Computed values

Crystal & Symmetry & System & Theory & Remark & Result & experiment \\
\hline
SrAsBr & P4/nmm, no. 129 & - & r²SCAN+rVV10 & - & formation enthalpy -1.65 eV/atom & - \\
MnP-type molybdenum monoarsenide & - & - & r²SCAN, at 300 K with vibrations & - & phonon-corrected volume V at room temperature from the r2SCAN meta-GGA 16.41 Å^3/atom & - \\
Pr$_{2}$C$_{2}$H & C2/c, no. 15 & - & phonons alone in r²SCAN, at 300 K & - & electronic mean free path ℓ at room temperature from r²SCAN, with any spin–orbit coupling correction included 5.7 nm; ρ$_{ph}$(300 K) from r2SCAN with any SOC correction 72.47 micro-ohm cm & - \\
CaCuMn2O6 & C2/m & - & r²SCAN+U & - & volume 12.1 Å^3/atom & - \\
Sc$_{5}$OsZn$_{4}$(11-20) surface & R-3m, no. 166 & - & r2SCAN & - & specific surface energy 1.52 J m-2 & - \\
CaPb3Te4 & Cmmm & - & HSE06 & - & calculated minimum direct band gap 1.34 eV & - \\
Ta$_{2}$Ge(101) surface & I4/mcm, no. 140 & - & r2SCAN & - & specific surface energy 2.20 J m-2 & - \\
V3GaC & Cmcm & - & linear response in PBEsol & - & electron-phonon coupling strength 0.42 & - \\
CdIn$_{4}$P$_{4}$Se & R3m, no. 160 & - & r²SCAN+rVV10 & - & formation enthalpy -0.42 eV/atom & - \\
β-NaFeO2-type magnesium silicon nitride & - & - & r2SCAN & - & formation enthalpy -1.37 eV/atom & - \\
Mg$_{2}$PtSi & P6$_{3}$/mmc, no. 194 & gap: HSE06 & an index that was given by hand & with an index that was given by hand & best focus (BF) difference between two pitches on the photomask 12.5 nm; thickness needed to block 193 nm light to OD 3 63 nm; photomask dense-line image contrast 93.5 %; film refractive index at 193 nm 1.08; imaginary refractive index k of the film at 193 nm 1.79 & - \\
Ag$_{2}$CuAsS$_{4}$(112) surface & I-4, no. 82 & - & r2SCAN & - & specific surface energy 0.37 J m-2 & - \\
CaZn$_{4}$O$_{5}$ & P3m1, no. 156 & - & r2SCAN & - & volume 12.8 Å^3/atom & - \\
Cu$_{2}$InSn$_{2}$ & P4/nmm, no. 129 & - & r2SCAN & - & net magnetization 0.00 μB per atom & - \\
TiNiZn$_{3}$ & Pm-3m, no. 221 & - & r2SCAN & - & density ρ 7.36 g/cm3; energy above the convex hull of competing phases 19 meV atom⁻¹; cohesion energy 3.02 eV/atom; Fermi-level density of states 0.39 per eV per atom & - \\
BeAl$_{2}$SiN$_{4}$ & I-42m, no. 121 & - & MPB, on r²SCAN with the gap of HSE06 & - & minimum pitch between two waveguides at 450 nm 788 nm & - \\
Sr$_{2}$AuIn$_{3}$ & Cm, no. 8 & - & r²SCAN+rVV10 & - & compression modulus 49 GPa & - \\
Pt2S3 & R-3m & - & r²SCAN+rVV10 & - & density ρ 8.97 g/cm3; energy above the convex hull of competing phases 77 meV atom⁻¹; cohesion energy 4.69 eV/atom; Fermi-level density of states 0.21 per eV per atom & - \\
ordered Sn$_{0.75}$Ge$_{0.25}$Te & R3m, no. 160 & - & HSE06 & - & calculated electronic band gap 0.33 eV & - \\
ordered Cd$_{0.75}$Zn$_{0.25}$S & P-43m, no. 215 & - & r²SCAN+rVV10 & - & lattice thermal conductivity κ$_{a}$ at room temperature from r2SCAN BTE calculations 9.38 W m⁻¹ K⁻¹; b-axis κ$_{l}$ at room temperature obtained by solving the BTE with the r²SCAN functional 9.38 W m⁻¹ K⁻¹; c-axis lattice thermal conductivity at room temperature from the Boltzmann transport equation with r2SCAN 9.38 W m⁻¹ K⁻¹; phonon MFP at 50% of cumulative κ$_{L}$ at room temperature from the Boltzmann transport equation with r2SCAN 110.8 nm; isotopically pure average lattice thermal conductivity at room temperature (r2SCAN, BTE) 9.81 W m⁻¹ K⁻¹; four-phonon scattering fraction for heat-carrying modes at room temperature from the Boltzmann transport equation with r2SCAN 29.6 % & - \\
Ti$_{3}$C$_{2}$Sb & P6$_{3}$/mmc, no. 194 & - & r2SCAN & - & compression modulus 169 GPa & - \\
Sr$_{3}$Zn$_{2}$(010) surface & Cmmm, no. 65 & - & r2SCAN & - & specific surface energy 0.37 J m-2 & - \\
tin monotelluride (SnTe) & Pnma, no. 62 & - & r²SCAN+rVV10 & - & modulus of rigidity (G) 16 GPa; E-modulus 39 GPa & SnTe (Fm-3m): shear modulus = 20.8 GPa (isotropic average of measured elastic constants), Young's modulus = 51.2 GPa (ultrasonic pulse echo) \\
Cu2HgSnSe2S2 & C2 & (110) surface & r2SCAN & - & specific surface energy 0.40 J m-2 & - \\